1. AuCd2GaS4 [I-42m]: mBJ calculated direct band gap 1.488 eV
2. MgPRb [P4/nmm]: DFT-HSE06 calculated direct band gap 2.353 eV, shear modulus (VRH average) 19.64 GPa, polycrystalline Young's modulus (Hill) 47.50 GPa, C11 74.76 GPa, C12 9.65 GPa, C13 15.18 GPa
3. CClN [Pmmn], on the lattice of CBrN: HSE06+D3 calculated direct band gap 7.397 eV
4. wurtzite-stannite Cu2MgS4Si: DFT-HSE06 calculated direct band gap 3.101 eV; vs experimental value: band gap = 3.2 eV (powder, UV/Vis/NIR diffuse reflectance)
5. TiPt2S3Se3 [P3m1], -0.8% biaxial strain in the (0001) plane: r2SCAN+rVV10 calculated direct band gap 0.420 eV
6. CNORb [R3m], using the KNCO cell parameters: optB88-vdW calculated direct band gap 4.788 eV
7. MgSeTeZn [Cc]: DFT-PBEsol calculated direct band gap 1.705 eV
8. ordered Mg0.2Cd0.8O [I4/m], -2% uniaxial strain parallel to [100]: DFT-HSE06 calculated direct band gap 2.562 eV, strain energy per atom 2.483 meV per atom, uniaxial tensile stress (negative in compression) -3.134 GPa
9. C8H12O4 [P-1], 2 GPa: r2SCAN+D3(BJ)-ATM calculated direct band gap 3.642 eV
10. Pb3SeTe2 [P-3m1]: DFT-PBEsol calculated direct band gap 0.501 eV
11. ZrS2O6 [P-3m1], on the lattice of ZrSe2O6: evGW@r2SCAN calculated direct band gap 6.397 eV
12. As4Cu2Mg2Sr3 [P-3m1]: r2SCAN0 calculated direct band gap 2.165 eV
13. Hf2ZrTiO8 [C2/m]: GW (G₀W₀@HSE06) calculated direct band gap 4.708 eV
14. Ba2LaO6Ta [C2/m]: TM calculated direct band gap 3.729 eV
15. Cl6MgZn2 [C2/m], (001)-plane biaxial strain: -1.5%: DFT-HSE06 calculated direct band gap 6.090 eV
16. Sr3Nb2O8 [R-3m]: SG4 calculated direct band gap 4.278 eV
17. C50H48N6S2 [P-1]: HSE06+D3(BJ) calculated direct band gap 1.428 eV
18. In5AlP5Sb [Pmm2], +2% uniaxial strain along [100], other dimensions held: DFT (LDA) (remark: doubtful: the gap is so narrow that the bands may be crossed or inverted) calculated direct band gap 0.031 eV
19. BaCaHgP2 [Cmc21]: GLLB-SC calculated direct band gap 1.282 eV
20. Cd3PbSeTe3 [R3m]: PBE0 calculated direct band gap 2.441 eV
21. C10H8I2N2Pd [C2/c]: HISS+SOC calculated direct band gap 2.720 eV, reciprocal of the direction-averaged inverse hole effective mass 1.991 m_e
22. Al4AsCu2PSe4 [C222]: DFT-HSE06 calculated direct band gap 1.946 eV
23. Br6C18 [Fdd2], 4.5 GPa: DD-RSH-CAM calculated direct band gap 1.934 eV
24. InO4Sb [Cmcm]: DFT-HSE06 calculated direct band gap 2.749 eV, shear modulus (VRH average) 30.84 GPa, polycrystalline Young's modulus (Hill) 80.22 GPa, ν (Hill average) 0.300, speed of sound (longitudinal, polycrystalline) 4.371 km s⁻¹, polycrystalline shear wave velocity 2.335 km s⁻¹
25. cotunnite HfO2, (001)-plane biaxial strain: -3%: DFT-r2SCAN calculated direct band gap 3.868 eV; vs experimental value: unstrained HfO2 (monoclinic, P21/c): smallest direct gap = 5.61 eV (powder, 300 K, diffuse reflectance)
26. wurtzite CdO [P63mc], -2% uniaxial strain along [11-20]: DFT-HSE06 calculated direct band gap 1.088 eV; vs experimental value: unstrained CdO (Fm-3m): smallest direct gap = 2.35 eV (295 K)
27. C6H12N2PdS4 [P-1], -2% biaxial strain in the (100) plane: DSH calculated direct band gap 4.984 eV
28. Cd4MgBeSe4Te2 [Pmm2], at 3 GPa: LAK calculated direct band gap 1.667 eV
29. Al2GeSe [I-42d], (001)-plane biaxial strain: -2.4%: MS1 calculated direct band gap 1.843 eV
30. Cu2HgSnS4 [I-42m], -1% biaxial strain in the (001) plane: DFT-HSE06 calculated direct band gap 0.798 eV; vs experimental value: unstrained Cu2HgSnS4 (I-42m): band gap = 0.9 eV (powder, diffuse reflectance)
31. ordered Cd0.8Zn0.2S [I-4m2]: DFT-HSE06 calculated direct band gap 2.261 eV, median of the energy distribution of optical transitions 6.992 eV
32. In3Y4BN8 [P3m1], at 5 GPa: PBE0 calculated direct band gap 1.929 eV